With r2SCAN, we obtain for rhombohedral Lu2InSe in No. 166 a calculated energy gap of 0.00 eV.
With r2SCAN+D3(BJ), we obtain for orthorhombic K2MgH3F in No. 71 (+1% biaxial strain parallel to (001)) a softest optical mode frequency at q = 0 (negative if unstable) of 114.7 cm⁻¹, an average ε∞ of 2.625 and an orientationally averaged refractive index in the long-wavelength limit of 1.620.
With WC, we obtain for monoclinic WP4 in No. 15 a density of states within about 0.2 eV of the Fermi energy of 0.110 states/eV per atom.
Experiment gives MgTe (F-43m) at ambient pressure a band gap of 3.6 eV. Calculations on tetragonal MgTe in No. 136 (under 0.5 GPa) with SCAN+rVV10 yield a calculated Eg (direct) of 3.042 eV.